Q: What does r²SCAN give for TlSiTe2 in P21/c?
A: The volume is 36.7 Å³/atom.

Task: estimate the PBE result for Ti3Ta2Os5 in P4/mmm.
Answer: volume 15.3 Å³/atom

Task: estimate the HSE06 result for Cs2Al2Sb2O7 in P-3m1.
Answer: volume 20.1 Å³/atom

Task: estimate the r²SCAN result for Nb2Ni2In in P4_2/mnm (no spin).
Answer: volume 15.3 Å³/atom

Task: estimate the r²SCAN result for FeRhO3 in R3c.
Answer: volume 10.3 Å³/atom

Task: estimate the r²SCAN result for Li2VBeH6 in P-1.
Answer: volume 8.5 Å³/atom

Q: What does r²SCAN give for NbSn4 in P4/mmm?
A: The volume is 25.8 Å³/atom.

Task: estimate the r²SCAN result for LuWO2 in Fm-3m.
Answer: volume 11.5 Å³/atom

Q: What does r²SCAN give for CaVO3 in C2/c?
A: The volume is 13.0 Å³/atom.

Q: What does PBE give for CrMoF6 in Fm-3m?
A: The volume is 15.6 Å³/atom.

Task: estimate the r2SCAN+U result for MnUF7 in Imma.
Answer: volume 19.4 Å³/atom

Q: What does r²SCAN give for CsNa3SiO4 in C2/c?
A: The volume is 14.5 Å³/atom.

Task: estimate the r²SCAN result for CsRb2BiF6 in R3.
Answer: volume 22.9 Å³/atom

Task: estimate the r2SCAN+rVV10 result for Cs2BeB2O5 in Imm2.
Answer: volume 16.9 Å³/atom

Q: What does r²SCAN give for CsCuThSe3 in P2_1/m?
A: The volume is 32.5 Å³/atom.

Q: What does PBEsol give for NiBe3Al2 in Cmcm?
A: The volume is 10.3 Å³/atom.

Task: estimate the HSE06 result for YAuO2 in R-3m.
Answer: volume 16.5 Å³/atom

Q: What does r2SCAN+rVV10 give for BaCaCl4 in P2_1/m?
A: The volume is 26.3 Å³/atom.

Q: What does r2SCAN+U give for K2Ni3F12 in P-4m2?
A: The volume is 13.6 Å³/atom.

Q: What does r2SCAN+rVV10 give for Rb6OI2 in Fm-3m?
A: The volume is 45.5 Å³/atom.

Experimentally, CsGeI3 (R3m) has a volume of 42.79 Å³/atom (293 K, diffraction).
Q: What does r²SCAN give for rhombohedral CsGeI3?
A: The volume is 44.6 Å³/atom.

Task: estimate the HSE06 result for Na2CaSbH in P4/mmm.
Answer: volume 21.7 Å³/atom

As measured, BaBe(PO4)F (P1) has a volume of 12.49 Å³/atom (diffraction).
Task: estimate the r²SCAN result for BaBe(PO4)F in Cc.
Answer: volume 12.5 Å³/atom

Q: What does r2SCAN+rVV10 give for FeNbSe3 in P2_1/m?
A: The volume is 22.0 Å³/atom.